Experimentally, Na2O (Fm-3m) has a volume of 14.25 Å³/atom (diffraction).
Q: What does PBEsol give for disodium oxide (space group Pnma)?
A: The volume is 13.1 Å³ per atom.

In experiments on SrTiO3 (I4/mcm), the volume is 11.84 Å³/atom (diffraction).
Task: estimate the PET-MAD-S 1.6 (machine-learned potential) result for antiferrodistortive STO.
Answer: volume 11.9 Å³ per atom

Q: What does r2SCAN+rVV10 give for Pb2HfO4 (space group P42/mbc)?
A: The volume is 17.7 Å³ per atom.

Q: What does PBEsol give for ordered Mg0.5Zn0.5O (space group Pmn21) ((001) biaxial strain, ε = +1.6%)?
A: The volume is 12.4 Å³ per atom.

Q: What does r²SCAN give for Hf2ZrTaN4 (space group P3m1)?
A: The volume is 11.4 Å³ per atom.

Task: estimate the HISS+SOC result for Ag2Au2SnPbO4 (space group C2).
Answer: volume 17.5 Å³ per atom

Task: estimate the SevenNet-l3i5 (machine-learned potential) result for HgZrPd (space group P4/nmm).
Answer: volume 20.7 Å³ per atom

Experimentally, unstrained GaAs (F-43m) has a volume of 22.59 Å³/atom (diffraction).
Task: estimate the WC result for gallium(III) arsenide (ε_[001] = +3%, uniaxial).
Answer: volume 23.3 Å³ per atom

Task: estimate the LDA result for Cd2HgO3 (space group R-3m).
Answer: volume 14.6 Å³ per atom

Q: What does PBEsol+D3 give for NaTlS2 (space group R-3m)?
A: The volume is 21.2 Å³ per atom.

Task: estimate the optPBE-vdW result for SrCu2S2 (space group I4/mmm).
Answer: volume 18.4 Å³ per atom

Task: estimate the PBEsol result for Ga5PAsSb3 (space group R3m).
Answer: volume 25.6 Å³ per atom

Q: What does r²SCAN give for GaB4As5 (space group Cm)?
A: The volume is 15.3 Å³ per atom.

Q: What does r2SCAN+rVV10 give for Cd5NiO6 (space group C2/m)?
A: The volume is 12.2 Å³ per atom.

Q: What does PBEsol+D3(BJ) give for magnesium peroxide (space group Pa-3)?
A: The volume is 9.3 Å³ per atom.

Task: estimate the r²SCAN result for LiHfRhSi (space group F-43m).
Answer: volume 14.3 Å³ per atom

Task: estimate the r²SCAN result for ordered Sn0.5Ge2.5C (space group R3m).
Answer: volume 18.8 Å³ per atom

Q: What does r²SCAN give for BaSr3Mg2As4 (space group Cm)?
A: The volume is 29.9 Å³ per atom.

Q: What does r²SCAN give for ordered Mg0.25Zn0.75O (space group I-42m) (ε_[100] = -0.5%, uniaxial)?
A: The volume is 11.8 Å³ per atom.

Task: estimate the PBEsol result for LaIrZn (space group P-6m2) (ε_[1-100] = +0.8%, uniaxial).
Answer: volume 21.2 Å³ per atom

Q: What does vdW-DF3-opt1 give for ZrIrP (space group P-62m)?
A: The volume is 15.4 Å³ per atom.

Task: estimate the r2SCAN+SOC result for Na2CaSnBr6 (space group R3).
Answer: volume 31.9 Å³ per atom

Q: What does MACE-MPA-0 (machine-learned potential) give for Ba6InGaO10 (space group I-42m)?
A: The volume is 18.7 Å³ per atom.

Q: What does r²SCAN give for WRu2Zn (space group P4/mmm)?
A: The volume is 14.1 Å³ per atom.